formula & space group & case & observed & method & remark & result \\
\hline
Y3ScAl4 & No. 123 & (110) surface plane, 7.4 Å thick layer & - & DFT-HSE06 & - & work function 3.74 eV \\
WMo2Se6 & No. 8 & - & - & MACE-MPA-0+D3(BJ) (machine-learned potential) & without LO-TO splitting & highest zone-center phonon 329 cm⁻¹ \\
TaAgS2 & No. 194 & (10-10) surface plane, 8.5 Å thick layer & - & HISS+SOC & - & calculated band gap 0.00 eV \\
Ag2MoBr6 & R-3 & - & - & optB86b-vdW+SOC & - & density of states within about 0.2 eV of the Fermi level 0.532 states/eV per atom; largest spin moment on one atom 1.805 μB; largest orbital moment on one atom, in size 0.065 μB \\
NbRu3Co2Al4 & P4mm & neutral Ru vacancy (next to 8 Al, 2 Co and 4 Ru), 40-atom cell, from the pure elements & - & PET-OMat-S (machine-learned potential) & - & formation energy 1.55 eV \\
BaNiCu2 & No. 160 & (11-20) surface plane, 10.4 Å thick layer & - & DFT (LDA) & doubtful: it includes the strain energy of another functional's geometry & surface energy 1.10 J/m² \\
TiV7 & No. 166 & neutral vanadium monovacancy (next to 1 Ti and 13 V), 32-atom supercell, Ti-rich conditions & - & AM05 & doubtful: it includes the strain energy of another functional's geometry & formation energy 2.52 eV \\
α-cristobalite germania & No. 92 & (101) surface plane, 8.2 Å thick layer & - & DFT-HSE06 & - & ionization energy 9.77 eV \\
Mg2Zn3S2Te3 & No. 160 & (11-20) surface plane, 8.4 Å thick layer & - & DFT-PBEsol & - & surface energy 0.30 J/m² \\
CaPd4In2 & - & film with its surfaces parallel to the (100) planes, approximately 12 Å thick, indexed in the ordered unit cell, with Ba on the outermost Ca sites & - & DFT-HSE06 & - & work function 3.21 eV \\
LaYAgAl & No. 216 & (110) surface plane, 5.2 Å thick layer & - & MS-PBEl & doubtful & density of states within about 0.2 eV of the Fermi level 1.256 states/eV per atom \\
Ba5Ga5Sn & No. 187 & Sr-on-Ba substitution (14-fold site), 1 out of 15 & - & DFT-PBEsol & - & density of states within about 0.4 eV of the Fermi level 0.438 states/eV per atom \\
Nb4W3 & No. 166 & - & - & MACE-MPA-0 (machine-learned potential) & - & elastic constant C44 103.8 GPa; Poisson's ratio (Hill average) 0.376; longitudinal speed of sound in a polycrystal 5.250 km/s; transverse speed of sound in a polycrystal 2.338 km/s; elastic Debye temperature 304.2 K \\
LaAg2Al3 & P6/mmm & Zr substituting for La, 1 in 9 & - & r2SCAN-L & doubtful: it includes the strain energy of another functional's geometry & substitution energy 1.78 eV \\
yttrium monocarbide & No. 12 & (010) surface plane, 8.7 Å thick layer & - & r2SCAN+SOC & - & work function 3.20 eV \\
BaPtS6 & No. 2 & - & - & DFT-HSE06 & - & calculated widest gap near the Fermi level 2.364 eV; calculated gap between filled and empty levels 2.364 eV \\
YZnAl & P-62m & - & - & DFT-r2SCAN & - & formation energy -0.52 eV per atom \\
ordered Ga0.2Al0.8Sb & No. 119 & (100) surface plane, 8.7 Å thick layer & Ga0.2Al0.8Sb (alloy, F-43m): band gap = 1.49 eV (300 K, cast ingot, p-type 8.6e17 to 2.8e18 cm-3, optical) & DFT-r2SCAN & - & calculated band gap 1.00 eV \\
Y3Ir2RhZn3 & P-62m & Pd substituting for Ir, 8.33% Pd & - & DFT-r2SCAN & - & density of states within about 0.4 eV of the Fermi level 0.472 states/eV per atom \\
Sr3MnFeO7 & No. 107 & - & - & vdW-DF-cx & doubtful & spin polarisation near the Fermi level -24.50 % \\
AgSb3 & No. 166 & - & - & DFT-r2SCAN & - & lattice constant a 4.209 Å; lattice constant c 20.59 Å; density 7.465 g/cm³; mean distance to the nearest neighbour 2.933 Å; shortest distance between two atoms 2.889 Å \\
Ta3WC3 & No. 160 & (11-20) surface plane, 6.1 Å thick layer & - & DFT-HSE06 & doubtful: it includes the strain energy of another functional's geometry & surface energy 3.52 J/m² \\
Na2LaReN4 & No. 5 & - & - & DFT-PBEsol & - & onset of strong absorption (10 per μm) 2.322 eV; reflectance at 589 nm 27.12 %; refractive index at 589 nm 3.164; extinction coefficient at 589 nm 0.163; refractive index at 193 nm 2.222; extinction coefficient at 193 nm 1.751 \\
silica & No. 141 & - & SiO2 (P3221): volume = 12.55 Å³/atom (diffraction) & SOGGA11 & - & volume 8.6 Å³ per atom \\
Rb2CuAuCl6 & I4/mmm & (100) surface, 14.0 Å film & - & N12-SX & - & calculated smallest direct gap 1.608 eV \\
tellurium & No. 221 & (111) surface plane, 10.9 Å thick layer & - & DFT-r2SCAN & - & mean distance to the nearest neighbour 3.100 Å; distance between the film's outermost nuclei 9.492 Å; shortest distance between two atoms 3.099 Å \\
RuIrCu2Al8 & No. 21 & - & - & DFT-HSE06 & - & density of states within about 0.4 eV of the Fermi level 0.315 states/eV per atom \\
Hf3SnS8 & No. 10 & two-dimensional (2D) nanosheet, 2-layer stack & - & HLE16 & - & electron affinity 6.96 eV \\
ScAuSn & No. 189 & - & ScAuSn (F-43m): volume = 22.04 Å³/atom (diffraction) & DFT-HSE06 & - & volume 21.1 Å³ per atom \\
AgSn2InTe4 & No. 10 & neutral Ag monovacancy, 32 atoms per supercell, pure elements as reference & - & rev-vdW-DF2 & doubtful: it includes the strain energy of another functional's geometry & formation energy 0.28 eV \\
Mg2ZrRh & No. 216 & In-on-Mg substitution (next to 4 Mg and 4 Zr), 1 out of 16 & - & r2SCAN+SOC & - & density of states within about 0.4 eV of the Fermi level 0.754 states/eV per atom \\
L12 PtCu3 & - & - & a = 3.682 Å (ordered Cu3Au type) & DFT-PBEsol & - & lattice constant a 3.666 Å \\